trigonal BiLaS3 (P3m1, No. 156) by PBE -> calculated smallest direct gap 1.638 eV
tetragonal BiScO2Te (I4mm, No. 107) by PBE -> calculated smallest direct gap 1.487 eV
rhombohedral H2HfMoO6 (R-3, No. 148) by HSE06@PBE -> calculated smallest direct gap 3.626 eV
high tridymite (silicon dioxide) by HSE06@PBE -> calculated smallest direct gap 7.190 eV [experiment: SiO2 (P42/mnm): optical gap = 8.75 eV (single crystal, 290 K, optical absorption threshold)]
tetragonal SnMgO2 (P4mm, No. 99) by HSE06@PBE -> calculated smallest direct gap 2.784 eV
thenardite (anhydrous sodium sulfate) (Fddd, No. 70) by PBEsol -> calculated smallest direct gap 4.960 eV
rhombohedral Nb2LiNaO6 (R3, No. 146), -1.2% biaxial strain in the (0001) plane by HSE06@PBE -> calculated smallest direct gap 5.151 eV
beta-zirconium(IV) molybdate, -3% biaxial strain in the (010) plane by vdW-DF-cx -> calculated smallest direct gap 2.879 eV
tetragonal SnCdO2 (P4mm, No. 99) by GLLB-SC -> calculated smallest direct gap 1.910 eV
tetragonal Ti2CaBaO6 (P4/mmm, No. 123), +1% uniaxial strain along [110], other dimensions held by B3LYP -> calculated smallest direct gap 3.782 eV
orthorhombic ZrLi4S3O (Cmc2_1, No. 36) by HSE06@PBE -> calculated smallest direct gap 3.867 eV
orthorhombic HfSi2O6 (C222, No. 21), at 8 GPa by HSE06@PBE -> calculated smallest direct gap 6.943 eV